DFT results

Calculations on Sc4InB2S (space group P-6m2) with DFT-PBEsol yield a minimum optical phonon frequency ω_min at the Γ point (imaginary modes negative) of 64.37 cm^-1, a phonon resistivity ρ_ph perpendicular to c at T = 300 K of 43.22 μΩ-cm, a ρ_c (phonon-limited, 300 K) of 6277 μΩ-cm, a total EPC strength λ of 1.016 and a 300 K electron mean free path of 3.574 nm.

Calculations on BaO₂ (space group No. 71) with DFT-r2SCAN yield a calculated band-gap energy of 2.53 eV.

With DFT-HSE06, we obtain for Ir₃Rh₃V₂ (space group No. 187) an electronic DOS in a window of about ±0.2 eV centered on the Fermi energy of 0.370 states/eV per atom.

With DFT-r2SCAN, we obtain for As₂Bi₂Pd₄Zr₃ (space group No. 121) a crystallographic density D_x of 8.601 g/cm^3, an avg. NN distance r_NN of 2.661 angstrom, a lattice parameter a of 6.427 angstrom, a lattice parameter c of 11.85 angstrom, an average distance from As to its 4 nearest neighbors of 2.685 angstrom and an average distance from Bi to its 4 nearest neighbors of 2.753 angstrom.

Calculations on C₄CuGaN₄ (space group No. 215) (+0.75% axial strain in the [111] direction) with DFT-r2SCAN yield a mean atomic volume of 19.6 Å³ per atom.

With DFT-HSE06, we obtain for ordered In₀.₅Al₀.₅P₀.₇₅As₀.₂₅ (space group No. 160) (biaxially strained by +1.5% in the (0001) plane) a mean atomic volume of 24.1 Å³ per atom.

Calculations on Ta2CTe2 (space group R-3m) (on the lattice of Ta2CSe2) with HSE06+D3(BJ) yield a minimum optical phonon frequency ω_min at the Γ point (imaginary modes negative) of 107.7 cm^-1.

With DFT-HSE06, we obtain for Mn₄Pd₃Pt (space group No. 139) (-2.4% axial strain in the [100] direction) a total magnetic moment per atom of 0.00 μB per atom.

With PET-OMat-S (machine-learned potential), we obtain for ordered Ga₀.₆₂₅Al₀.₃₇₅P (space group No. 156) an E_f of -0.49 eV atom⁻¹.

With PET-OMat-S (machine-learned potential), we obtain for AlCuPd₂ (space group No. 139) a mean atomic volume of 13.9 Å³ per atom.

With DFT-HSE06, we obtain for K₃S₂Se₂Ta (space group No. 42) (lattice parameters set to Rb₃TaS₂Se₂ values) a calculated direct band gap of 3.198 eV.

Calculations on L12 Mn3Ge (space group Pm-3m) with DFT-r2SCAN yield a crystallographic density D_x of 7.282 g/cm^3, an avg. NN distance r_NN of 2.675 angstrom, a lattice parameter a of 3.783 angstrom and a mean Mn-site bond distance (CN = 12) of 2.675 angstrom. Measurements on it find a = 3.802 Å (powder, X-ray Rietveld refinement).

Calculations on CuLa₂ (space group No. 164) with PET-OMat-S (machine-learned potential) yield a B_0 of 32 GPa.

Calculations on GeSe₆Sn₂ (space group No. 12) with rVV10 (remark: without LO-TO splitting) yield a highest Γ-point phonon frequency of 228 cm^-1.

Calculations on Se₅Ta₂ (space group No. 15) with r2SCAN+D3(BJ)-ATM yield a calculated direct band gap of 0.267 eV.

With HISS, we obtain for HfTiSn2 (space group P4/mmm) (on the lattice of HfTiAl2) a calculated band-gap energy of 0.00 eV.

Calculations on As₂Cs₄Zn (space group No. 166) with DFT-HSE06 yield a lattice parameter a of 6.309 angstrom, a lattice parameter c of 28.42 angstrom, a crystallographic density D_x of 3.797 g/cm^3, an avg. NN distance r_NN of 3.105 angstrom and a mean nearest-neighbour distance of As of 2.311 angstrom.

Calculations on O₁₂Tl₆W (space group No. 148) with DFT-r2SCAN (remark: without LO-TO splitting) yield a highest Γ-point phonon frequency of 797 cm^-1.

With SevenNet-0 (machine-learned potential), we obtain for InNb₆Ti (space group No. 200) a mean atomic volume of 18.8 Å³ per atom.

Calculations on La2Ge2S3OCl2 (space group Pm) with DFT-PBEsol (remark: without LO-TO splitting) yield a highest Γ-point phonon frequency of 429 cm^-1.

Calculations on KY2NbO6 (space group C2/m) with DFT-r2SCAN yield a lattice parameter a of 12.26 angstrom, a b of 5.558 angstrom, a lattice parameter c of 8.496 angstrom, a crystallographic density D_x of 4.837 g/cm^3, an avg. NN distance r_NN of 2.080 angstrom and a cell angle beta (conventional cell) of 105.6 degrees.

With HSEsol, we obtain for AuEuMg₂ (space group No. 63) a calculated band-gap energy of 0.00 eV.

Calculations on Rb₂S₄ScY (space group No. 10) with MACE-MPA-0 (machine-learned potential) yield an E_f of -1.78 eV atom⁻¹.

With DFT-r2SCAN, we obtain for ordered Sc₀.₅Ga₀.₂₅Al₀.₂₅N (space group No. 12) (external pressure of 4 GPa) a lattice parameter a of 9.984 angstrom, a b of 3.062 angstrom, a lattice parameter c of 5.305 angstrom, a crystallographic density D_x of 5.049 g/cm^3, an avg. NN distance r_NN of 2.115 angstrom and a minimum first-shell distance around Ga of 2.132 angstrom.

With DFT-PBEsol, we obtain for Cr₆N₂PdPt (space group No. 225) a B_0 of 296 GPa.

Calculations on GaInP₃Y (space group No. 186) with DFT-r2SCAN (remark: doubtful) yield a static ε_r of 12.5.

Calculations on Pt₂Ru₄TaW (space group No. 12) with MS-PBEl yield a mean atomic volume of 14.4 Å³ per atom.

Calculations on ZrRh2Zn (space group Fm-3m) (on the lattice of TiRh2Zn) with DFT-HSE06 yield an electronic DOS in a window of about ±0.2 eV centered on the Fermi energy of 0.112 states/eV per atom.

Calculations on Ag₂CaSe₄ (space group No. 88) with TM yield a mean atomic volume of 23.7 Å³ per atom.

Calculations on C₄Hf₃Mg (space group No. 221) with MACE-MPA-0 (machine-learned potential) yield a shear modulus (VRH average) of 136.6 GPa, an E_Hill of 337.4 GPa, an elastic stiffness constant C11 of 425.6 GPa, an elastic stiffness constant C12 of 105.0 GPa, an elastic stiffness constant C44 of 122.8 GPa and a Voigt-Reuss-Hill Poisson ratio ν_VRH of 0.235.

Calculations on Cu₂Ge₃O₈ (space group No. 12) with PET-OMat-S (machine-learned potential) (remark: not the ground state) yield a mean atomic volume of 10.8 Å³ per atom.

Calculations on CoMnSnTi (space group No. 216) (biaxially strained by +1.5% in the (001) plane) with DFT-r2SCAN yield a strain energy of 7.093 meV per atom and a mean in-plane normal stress in the tension-positive convention of 5.433 GPa.